Simulation summary

formula; symmetry; theory; remark; result; measured
LiMn2TaO6; P312; r²SCAN; -; "largest atomic magnetic moment 4.05 μB; saturation magnetic polarisation Js 0.22 T; E(lowest non-FM order) − E(FM) -53 meV per magnetic atom"; -
PdNiRb₂F₆; P4/mmm; HSE06; -; "largest atomic magnetic moment 1.74 μB; saturation magnetic polarisation Js 0.00 T"; -
Ni₄Li₃SbO₈; C2/m; r2SCAN+U; -; "largest atomic magnetic moment 1.68 μB; saturation magnetic polarisation Js 0.31 T; E(lowest non-FM order) − E(FM) -49 meV per magnetic atom"; -
IrAuF₈; C2; r²SCAN; -; "largest atomic magnetic moment 0.85 μB; saturation magnetic polarisation Js 0.00 T; E(lowest non-FM order) − E(FM) -1 meV per magnetic atom"; -
CrAlLi₂S₄; P2/c; PBE; -; "largest atomic magnetic moment 2.60 μB; saturation magnetic polarisation Js 0.00 T; E(lowest non-FM order) − E(FM) -19 meV per magnetic atom"; -
Cu2Sb-type AlMnGe; -; LDA; -; "largest atomic magnetic moment 1.53 μB; saturation magnetic polarisation Js 0.44 T; magnitude of the spin polarisation P at the Fermi energy 70 %; E(lowest non-FM order) − E(FM) 8 meV per magnetic atom"; ordered moment = 1.7 μB (Cu2Sb type, for Mn, M(I) site), saturation magnetisation = 0.36 T
PuRbO₄; P4/mmm; r²SCAN; -; "largest atomic magnetic moment 1.03 μB; saturation magnetic polarisation Js 0.00 T; E(lowest non-FM order) − E(FM) -26.5 meV per magnetic atom"; -
Ir₃FeY₂; P6₃/mmc; r²SCAN; -; "largest atomic magnetic moment 3.10 μB; saturation magnetic polarisation Js 0.00 T; magnitude of the spin polarisation P at the Fermi energy 0.0 %; E(lowest non-FM order) − E(FM) -56 meV per magnetic atom"; -
FeSe; P4/nmm; r²SCAN; -; "largest atomic magnetic moment 3.07 μB; saturation magnetic polarisation Js 0.00 T; E(lowest non-FM order) − E(FM) -407 meV per magnetic atom"; -
Cs4Ni3PtO8; Cm; r²SCAN; the magnetic order is undecided; "largest atomic magnetic moment 0.68 μB; saturation magnetic polarisation Js 0.00 T; E(lowest non-FM order) − E(FM) -1 meV per magnetic atom"; -
CrLiK₂I₆; C2/m; r2SCAN+rVV10; the magnetic order is undecided; "largest atomic magnetic moment 3.16 μB; saturation magnetic polarisation Js 0.10 T; magnitude of the spin polarisation P at the Fermi energy 47 %; E(lowest non-FM order) − E(FM) 0.2 meV per magnetic atom"; -
Mn₆ScGe₆; P6/mmm; r²SCAN; -; "largest atomic magnetic moment 2.42 μB; saturation magnetic polarisation Js 0.00 T; magnitude of the spin polarisation P at the Fermi energy 0.0 %; E(lowest non-FM order) − E(FM) -14.9 meV per magnetic atom"; ordered moment = 1.94 μB (for Mn, 300 K, neutron powder diffraction)
MnCl₃; R3̄; r2SCAN+U+rVV10; -; "largest atomic magnetic moment 4.22 μB; saturation magnetic polarisation Js 0.54 T; magnitude of the spin polarisation P at the Fermi energy 100 %; E(lowest non-FM order) − E(FM) 42 meV per magnetic atom"; -
Pt₃Mn; P6₃/mmc; r²SCAN; -; "largest atomic magnetic moment 4.09 μB; saturation magnetic polarisation Js 0.93 T; magnitude of the spin polarisation P at the Fermi energy 20 %; E(lowest non-FM order) − E(FM) 27 meV per magnetic atom"; "Pt3Mn (AuCu3 type, Pm-3m): saturation magnetisation = 0.5 T (293 K); Pt3Mn (Pm-3m): ordered moment = 3.6 μB (for Mn, 77 K, neutron diffraction with magnetization)"
CrMgSi₂O₆; C2/c; r2SCAN+U+rVV10; -; "largest atomic magnetic moment 3.15 μB; saturation magnetic polarisation Js 0.00 T; E(lowest non-FM order) − E(FM) -3 meV per magnetic atom"; -
MoCs₂Cl₆; I4/mmm; r2SCAN+rVV10; -; "largest atomic magnetic moment 1.34 μB; saturation magnetic polarisation Js 0.00 T"; -
MnKOCl₂; I4/mcm; r2SCAN+U; -; "largest atomic magnetic moment 3.12 μB; saturation magnetic polarisation Js 0.00 T; E(lowest non-FM order) − E(FM) -104.7 meV per magnetic atom"; -
Ba3Bi2CrO3; P-6m2; r²SCAN; -; "largest atomic magnetic moment 2.28 μB; saturation magnetic polarisation Js 0.00 T; magnitude of the spin polarisation P at the Fermi energy 0.0 %; E(lowest non-FM order) − E(FM) -192 meV per magnetic atom"; -
Cu2GeO5; P-1; r2SCAN+rVV10; -; "largest atomic magnetic moment 1.01 μB; saturation magnetic polarisation Js 0.00 T; E(lowest non-FM order) − E(FM) -19 meV per magnetic atom"; -
WCrGaO₆; Pbcn; r2SCAN+U; -; "largest atomic magnetic moment 2.41 μB; saturation magnetic polarisation Js 0.00 T; E(lowest non-FM order) − E(FM) -6 meV per magnetic atom"; -
InNi₄Yb; F4̄3m; r²SCAN; -; "largest atomic magnetic moment 0.21 μB; saturation magnetic polarisation Js 0.11 T; magnitude of the spin polarisation P at the Fermi energy 40 %; E(lowest non-FM order) − E(FM) 2 meV per magnetic atom"; -
D03-type AlV₃; -; PBE; -; "largest atomic magnetic moment 1.32 μB; saturation magnetic polarisation Js 0.00 T; magnitude of the spin polarisation P at the Fermi energy 0.0 %; E(lowest non-FM order) − E(FM) -61 meV per magnetic atom"; -
AlGdF₆; Fm3̄m; r²SCAN; -; "largest atomic magnetic moment 6.84 μB; saturation magnetic polarisation Js 0.63 T; E(lowest non-FM order) − E(FM) 0.0 meV per magnetic atom"; -
Au₂NiMn₂; I4/mmm; r²SCAN; -; "largest atomic magnetic moment 3.97 μB; saturation magnetic polarisation Js 0.00 T; magnitude of the spin polarisation P at the Fermi energy 0.0 %; E(lowest non-FM order) − E(FM) -5 meV per magnetic atom"; -